PBEsol gives the orthorhombic CuSrO2 (001) surface (3.9 Å film) a mean nearest-neighbor separation of 1.976 Å, a film thickness (nucleus to nucleus) of 2.344 Å and a minimum distance between any two atoms of 1.816 Å.
PET-OMat-S (machine-learned potential) gives the point defect Co_Fe in Al9Fe2Ba (P6/mmm, #191) (1 in 4) a substitution energy E_sub of -0.68 eV.
PBE predicts that the TiZr2N3 (110) surface (I4/mmm, #139) (9.0 Å film) has a mean nearest-neighbor separation of 2.140 Å, a film thickness (nucleus to nucleus) of 6.883 Å and a minimum distance between any two atoms of 2.020 Å.
PBE predicts that the neutral point defect Vac_Mg (6-fold site) in trigonal magnesium antimonide (30-atom cell) (remark: doubtful) has a net magnetic moment of the simulation cell (spin only) of 0.387 μB and a max. atomic spin moment m_s of 0.015 μB.
PW91 gives ordered PbS0.5Se0.5 (P4/nmm, #129) (remark: doubtful: it includes the strain energy of another functional's geometry) a heat of formation of -0.56 eV/atom.
revPBE gives the neutral point defect Nb_Ti in AlNbTiC (P-3m1, #164) (32-atom cell, from the pure elements) (remark: doubtful: it includes the strain energy of another functional's geometry) an E_f of 0.25 eV.
HSE06 gives strontium tellurite (P21/m, #11) a computed energy gap of 2.41 eV.
In experiments on BaCl2 (Pnma), the volume is 29.24 Å³/atom (diffraction). PET-MAD-S 1.6 (machine-learned potential) predicts that cotunnite-type barium chloride has an atomic volume of 29.6 Å3/atom.